Relaxed structures from a DFT study of Na on Li's site in LiTaO3 (R3c)

They can include metastable forms and reference structures, such as a clean host or a free molecule. Learned potentials proposed many of the starting structures, and made any amorphous part.

A periodic cell (Li15NaO48Ta16, charge +2), relaxed in r2SCAN with forces of up to 0.36 eV/Å left:
80
Lattice="5.1374 -8.8982 0 -5.1374 -8.8982 0 -5.1374 -2.9661 -9.201" pbc="T T T"
Li -2.65 -16.349 -9.109
Li -7.695 -16.17 -9.13
Li -5.125 -11.881 -9.098
Ta -2.623 -10.247 -8.657
Ta -5.288 -6.07 -8.611
Ta -5.108 -14.841 -8.455
Ta -7.699 -10.387 -8.412
O -5.211 -4.01 -7.818
O -1.364 -12.119 -7.615
O -4.118 -16.171 -7.491
O -6.772 -15.062 -7.507
O -1.688 -15.059 -7.495
O -4.468 -13.329 -7.474
O -6.65 -11.695 -7.472
O -4.099 -10.664 -7.494
O -1.926 -8.9 -7.481
O -7.011 -8.848 -7.476
O -4.151 -7.171 -7.503
O -4.172 -19.451 -7.41
Li -5.14 -17.775 -6.936
Li -5.106 -8.908 -6.857
Li -2.597 -13.466 -6.77
Li -7.432 -13.357 -6.744
Ta -2.555 -16.353 -6.152
Ta -5.07 -11.863 -6.154
Ta -2.571 -7.424 -6.184
Ta 0.022 -11.788 -6.055
O -3.435 -3.235 -5.302
O -3.574 -17.658 -5.188
O -3.169 -14.78 -5.186
O -6.105 -13.21 -5.211
O -3.436 -12.071 -5.184
O -5.732 -10.342 -5.198
O -0.736 -10.295 -5.214
O -3.572 -8.733 -5.209
O -6.056 -7.612 -5.167
O -0.921 -7.596 -5.193
O -3.222 -5.877 -5.241
O -0.937 -13.152 -5.135
Li -5.09 -14.822 -4.71
Li -0.005 -14.822 -4.556
Li -7.646 -10.411 -4.603
Li -2.601 -10.357 -4.509
Ta -5.12 -8.889 -3.878
Ta -0.019 -8.863 -3.888
Ta -2.554 -4.492 -3.897
Ta -2.563 -13.353 -3.834
O 0.947 -10.257 -2.958
O -1.981 -2.911 -3.035
O -1.624 -18.025 -2.891
O -1.545 -14.665 -2.9
O 0.938 -13.552 -2.918
O -4.212 -13.527 -2.862
O -1.632 -9.093 -2.905
O 0.696 -7.375 -2.885
O -1.572 -5.82 -2.895
O -1.925 -11.82 -2.848
O -4.123 -10.175 -2.837
O -4.497 -7.392 -2.839
Li -2.498 -16.33 -2.465
Li -5.208 -11.794 -2.419
Li -0.018 -11.882 -2.236
Li -2.6 -7.464 -2.209
Ta 0.041 -14.762 -1.572
Ta -2.493 -10.383 -1.55
Ta 2.462 -10.428 -1.647
Ta -0.047 -5.994 -1.642
O -1.032 -1.958 -0.806
Na -5.137 -8.978 -0.702
O -1.042 -16.04 -0.609
O -0.661 -13.275 -0.603
O 1.523 -11.755 -0.638
O -0.873 -10.581 -0.576
O 1.971 -8.862 -0.619
O -3.011 -8.789 -0.614
O -0.928 -7.237 -0.55
O -3.494 -6.144 -0.561
O 1.634 -6.055 -0.559
O -0.7 -4.489 -0.571
O -3.597 -11.532 -0.435
